First-principles data

Ti₅Ru intermetallic [Cmmm] by DFT-HSE06 (remark: without LO-TO splitting) → maximum zone-center phonon frequency (no LO-TO splitting) 268 cm^-1
KNaTl2Br4 [P2/m] by rSCAN → calculated bandgap energy 3.3 eV
ScGeNO₂ [Imma] by mBJ → reciprocal of the direction-averaged inverse hole effective mass 0.899 m_e
yttrium orthotantalate [P4/nbm] by DFT-PBEsol (remark: without LO-TO splitting) → maximum zone-center phonon frequency (no LO-TO splitting) 789 cm^-1; vs expt.: YTaO4 (C2/c): highest zone-centre phonon 825 cm⁻¹ (powder, Raman at room temperature)
yttrium indium tin carbide (Y₆InSnC₂) [Fm3̄m] by GAM → lowest optical phonon frequency at Γ (imaginary shown as negative) 75.07 cm^-1
Hf₄NiAl intermetallic [I422] by DFT-r2SCAN → mean atomic volume 19 Å³/atom
Nb₃Rh intermetallic [Pm3̄n] by SCAN+rVV10 → E_f -0.4 eV/atom
TiPd3 [I4/mmm] by DFT-PBEsol → density of states N(E) averaged over approximately E_F ± 0.2 eV 0.541 states/eV per atom, average Fermi velocity 3.458 10⁵ m/s, ħω_p (directional average) 3.901 eV, Drude ħω_p (ab-plane component) 3.655 eV, Drude ħω_p (c-axis component) 4.352 eV, direction-averaged ρλ 14.81 10⁻¹⁶ Ω m²
SnCu₆TeSe₄S₄ [Imm2] by DFT-HSE06 → mean atomic volume 22 Å³/atom
vanadium tantalum nitride (VTa₂N₃) [R32] by MS-PBEl → E_f -1.1 eV/atom
L10 PtCo, +1.2% [110] uniaxial strain by DFT-PBEsol (remark: without LO-TO splitting) → maximum zone-center phonon frequency (no LO-TO splitting) 223 cm^-1
ordered LaPtSb₀.₅As₀.₅ [C2/m] by DFT-PBEsol → mean atomic volume 23 Å³/atom
MnCo2 [Fd-3m] by MS0 → mean atomic volume 12 Å³/atom
magnesium lead tin selenide (MgPb₃Sn₂Se₆) [P3m1] by rSCAN → calculated bandgap energy 0.2 eV
cobalt monosilicide [P2₁/c] by optB88-vdW → mean atomic volume 11 Å³/atom
2H-WSe2 [P63/mmc] by HSE06+D3(BJ) → calculated bandgap energy 1.5 eV; vs expt.: band gap 1.2 eV (indirect)